Computed values

Task: estimate the DFT (LDA) result for Nb2Ag (space group I4/mmm).
Answer: electronic density of states near the Fermi level (within about 0.2 eV) 0.737 states/eV per atom

Q: What does DFT-HSE06 give for Ga2GeS (space group R-3m)?
A: The electronic density of states near the Fermi level (within about 0.2 eV) is 0.343 states/eV per atom and the avg. Fermi velocity v_F is 10.09 10⁵ m/s.

Q: What does DFT-HSE06 give for ScInBiO2 (space group I4mm) (+1.2% biaxial strain in the (001) plane)?
A: The electronic density of states near the Fermi level (within about 0.2 eV) is 0.167 states/eV per atom, the strain energy is 3.289 meV/atom and the mean in-plane stress (negative in compression) is 2.336 GPa.

Experiment gives K2PtS2 (Immm) at ambient pressure a volume of 23.82 Å³/atom (diffraction).
Q: What does DFT-PBEsol give for K2PtS2 (space group Cmc2_1, orthorhombic) (under 2 GPa)?
A: The atomic volume is 23.2 Å³ per atom.

Q: What does MACE-MPA-0 (machine-learned potential) give for NiPt3Al8 (space group Pm-3m, cubic)?
A: The heat of formation is -0.78 eV/atom.

Q: What does DFT-PBEsol give for ScGa5N6 (space group P3m1, trigonal)?
A: The direction-averaged hole mass m_h (harmonic mean) is 0.555 m0, the VRH shear modulus G is 78.96 GPa, the polycrystalline Young's modulus (Hill) is 206.3 GPa, the elastic constant C11 is 311.9 GPa and the elastic constant C12 is 119.5 GPa.

Q: What does DFT-PBEsol give for ordered Ba0.5Sr0.5AuGaSn2 (space group Amm2, orthorhombic) (remark: doubtful)?
A: The electronic density of states near the Fermi level (within about 0.2 eV) is 0.367 states/eV per atom.

Q: What does DFT-HSE06 give for ordered HgS0.25Se0.25Te0.5 (space group I-42m, tetragonal) (uniaxially strained by -2.4% along [110])?
A: The atomic volume is 31.2 Å³ per atom.

Q: What does DFT-r2SCAN give for Zr3NiO (space group Cmcm, orthorhombic)?
A: The lattice constant a is 3.335 Å, the unit-cell parameter b is 10.95 Å, the lattice parameter c is 8.786 Å, the crystallographic density D_x is 7.215 g/cm^3, the mean nearest-neighbour distance is 2.366 Å and the average distance between O and its 6 nearest neighbours is 2.297 Å.

Task: estimate the DFT-PBEsol result for Sc4CS3 (space group Cmmm, orthorhombic) (remark: without LO-TO splitting).
Answer: maximum zone-center phonon frequency (no LO-TO splitting) 470 cm-1

Task: estimate the DFT-PBEsol result for BaZnOTe (space group P6_3mc, hexagonal).
Answer: mean long-wavelength refractive index 2.515 and optical birefringence (extraordinary minus ordinary) -0.393

Q: What does DFT-r2SCAN give for Ti3MoN2 (space group Imma, orthorhombic) (with the lattice vectors of HfTi3N2) (remark: without LO-TO splitting)?
A: The maximum zone-center phonon frequency (no LO-TO splitting) is 556 cm-1.

Q: What does DFT-PBEsol give for Tl3TeBr (space group C2/m) (+1.5% biaxial strain in the (100) plane)?
A: The frequency of the lowest Γ-point optical mode (negative values denote imaginary frequencies) is 16.86 cm-1.

Q: What does DFT (LDA) give for cubic SiAs2?
A: The theoretical E_g is 0.00 eV.

Q: What does DFT (LDA) give for MgTl2SeSTe2 (space group P1, triclinic) (remark: doubtful: it includes the strain energy of another functional's geometry)?
A: The heat of formation is -0.35 eV/atom.

Task: estimate the DFT (LDA) result for CdAgPt2In2 (space group P-4m2).
Answer: electronic density of states near the Fermi level (within about 0.2 eV) 0.447 states/eV per atom

Q: What does DFT-r2SCAN give for MgCuPdAu (space group Pmmm, orthorhombic)?
A: The bulk resistivity at room temperature is 4.3 μΩ-cm.

Task: estimate the LDA+SOC result for KIrTe2 (space group P-3m1, trigonal).
Answer: frequency of the lowest Γ-point optical mode (negative values denote imaginary frequencies) 96.09 cm-1

Q: What does HISS give for Zr3Ni2Ga (space group P4/mmm, tetragonal)?
A: The atomic volume is 17.0 Å³ per atom.

Task: estimate the DFT-PBEsol result for Fe3AlSi2 (space group P4/mmm).
Answer: electronic density of states near the Fermi level (within about 0.4 eV) 0.634 states/eV per atom

Q: What does DFT-PBEsol give for NaZnSeH (space group R-3m, rhombohedral) (under biaxial strain of -1.5% in the (11-20) plane)?
A: The total (electronic + ionic) dielectric constant is 10.0.

Q: What does PET-MAD-S 1.6 (machine-learned potential) give for TaNbCuAl3 (space group R3m) (-1% uniaxial strain along [1-100])?
A: The frequency of the lowest Γ-point optical mode (negative values denote imaginary frequencies) is 118.2 cm-1.

Q: What does DFT-HSE06 give for Cu3In (space group Pm-3m, cubic) (with the lattice vectors of Ag3In)?
A: The theoretical E_g is 0.00 eV.

Task: estimate the MVS result for CuSnO2 (space group P63/mmc).
Answer: electronic density of states near the Fermi level (within about 0.2 eV) 0.447 states/eV per atom, degree of spin polarisation around E_F -63.35 % and maximum site-projected spin moment 0.727 μ_B